| Compound | Symmetry | System | Theory | Remark | Theoretical smallest direct gap [eV] | experiment |
|---|---|---|---|---|---|---|
| GeMg2O6Sn | R3, #146 | at 4 GPa | HSE06 hybrid DFT | - | 5.260 | - |
| O4TaY | P-4m2, #115 | - | AM05 | - | 2.736 | O4TaY (C2/c): optical gap = 5.0 eV (single crystal, absorption edge from Tauc plots of polarized transmittance) |
| GeLi4Se6Si | Cm, #8 | - | HSEsol | - | 2.681 | - |
| IS | Aea2, #41 | - | DFT-LDA | - | 1.528 | - |
| Mg2N4SiSn | I-4, #82 | +1.5% uniaxial strain along [100], other dimensions held | HSE06@PBE | - | 3.710 | - |
| MoS6W2 | - | nanosheet, +1.6% uniaxial strain in its plane, at right angles to a shortest lattice vector | GFN1-xTB (tight binding) | - | 1.772 | - |
| GeSi5 | P3m1, #156 | at 1 GPa | GFN1-xTB (tight binding) | - | 1.029 | - |
| Cd5SSe4 | R3m | +2% biaxial strain in the (001) plane | HSE06 hybrid DFT | - | 1.525 | - |
| CdO6Sn2Zn | R3, #146 | - | revPBE | - | 0.996 | - |
| BrMgNZn | R3m, #160 | at 1 GPa | HSE06@PBE | - | 2.573 | - |
| BiNbO6Pb2 | Pmm2, #25 | on the lattice of Ba2BiNbO6 | HSE06@PBE | - | 2.643 | - |
| AlBa2O6V | Pmm2, #25 | - | DFT (PBEsol) | - | 1.143 | - |
| Mo3S6Se2W | Pmm2, #25 | - | vdW-DF-cx | - | 1.283 | - |
| ordered Ge0.4Si0.6 | Imm2, #44 | +1% uniaxial strain along [001], other dimensions held | DFT-LDA | - | 0.439 | - |
| Cd2S2SeZn | P3m1, #156 | - | HSE06@PBE | - | 1.433 | - |
| S6Sn2Zr | P-3m1, #164 | at 3 GPa | HSE06 hybrid DFT | - | 2.123 | - |
| CdPbO2 | P4mm | - | vdW-DF-C09 | - | 0.783 | - |
| InNbC2 | P63mc | -4.5% biaxial strain in the (0001) plane | DFT (PBEsol) | - | 1.119 | - |
| Al2LaO6Sc | P-3m1, #164 | - | PBE0 | - | 6.139 | - |
| cubic GeTe | Fm-3m, #225 | - | HSE06 hybrid DFT | doubtful: the step to a band edge, which was taken from another method's bands, may not hold here | 0.550 | - |
| LiNbO6Sr3 | R-3c, #167 | - | PBE0@PBE | - | 5.964 | - |
| BiPO4 | I41/amd | - | DFT (PBEsol) | - | 4.616 | - |
| GaSe | - | nanosheet, -0.8% biaxial strain in its plane | HSE06@PBE | - | 3.269 | - |
| orthorhombic SiS2 | Ibam | at 4 GPa | revPBE+D3(BJ) | - | 2.817 | - |